Computed values

## ZnRh2Pt (I4/mmm)
AM05 results
calculated bandgap energy: 0.00 eV

## BaSnF₆ (Fm-3m, #225)
HSE06 hybrid DFT results
calculated bandgap energy: 8.16 eV

## Li₂TlGaS₄ (I-4, #82)
GW (G₀W₀@PBEsol) results
calculated bandgap energy: 2.96 eV

## HfO₂ (Pa-3, #205), lattice fixed to that of RuO₂
DFT (PBEsol) results
calculated bandgap energy: 3.87 eV
measured: unstrained HfO2 (monoclinic, P21/c): band gap 5.7 eV

## AlPSSe₃ (P1, #1)
DFT (PBEsol) results
calculated bandgap energy: 1.23 eV

## γ-GeTe (Pnma), +3% biaxial strain in the (001) plane, other dimensions held
r²SCAN+rVV10 results
calculated bandgap energy: 0.70 eV
measured: unstrained GeTe (R3m): optical gap 0.8 eV (crystalline, approximate absorption edge, probably Burstein-shifted above the true gap)

## PtRh₃ (Pmm2, #25)
DFT-LDA results
calculated bandgap energy: 0.00 eV

## In₅AlAs₂Sb₄ (P3m1, #156), +1% (0001) biaxial strain
r²SCAN+SOC results
remark: doubtful: so small a gap may close between the k-points
calculated bandgap energy: 0.04 eV

## MgZrIrIn (F-43m, #216)
HSE06 hybrid DFT results
calculated bandgap energy: 1.13 eV

## ZrNbAl₄ (P6/mmm, #191)
DFT-LDA results
calculated bandgap energy: 0.00 eV

## V₂MoTi (Immm, #71)
DFT (PBEsol) results
calculated bandgap energy: 0.00 eV

## CaMn₂P₂ (P-3m1, #164)
HISS results
remark: doubtful
calculated bandgap energy: 0.53 eV

## In7P5As2 (R3m)
r²SCAN+rVV10 results
calculated bandgap energy: 0.53 eV

## LaAg₂Al₃ (P6/mmm, #191)
SCAN results
calculated bandgap energy: 0.00 eV

## Al₂PSb (R3m, #160)
vdW-DF2 results
calculated bandgap energy: 0.26 eV

## MgSnN₂ (I4₁/amd, #141)
WC results
calculated bandgap energy: 1.75 eV
measured: MgSnN2 (alloy, Fm-3m): band gap 2.3 eV

## Ta2NbWRu2 (Cmmm), +1.5% uniaxial strain along [001]
HSE06 hybrid DFT results
calculated bandgap energy: 0.00 eV

## PtPd₅GeSi₂ (Amm2, #38)
HSE06 hybrid DFT results
calculated bandgap energy: 0.00 eV

## LaSF (Pnma)
r²SCAN+D3(BJ)+SOC results
calculated bandgap energy: 3.37 eV
measured: LaSF (P4/nmm): band gap 2.71 eV (powder, diffuse reflectance)

## CaMg2P2O8 (P-3)
HSE06 hybrid DFT results
calculated bandgap energy: 6.80 eV

## GaB₂N₂P (I-4m2, #119)
SCAN results
calculated bandgap energy: 1.19 eV

## PbMgSnTe₃ (Imm2, #44)
HISS results
calculated bandgap energy: 0.50 eV

## AlRh (I4₁/amd, #141)
HISS results
calculated bandgap energy: 0.00 eV

## LaCuO3 (R-3c), +1.2% uniaxial strain along [0001]
AM05 results
calculated bandgap energy: 0.00 eV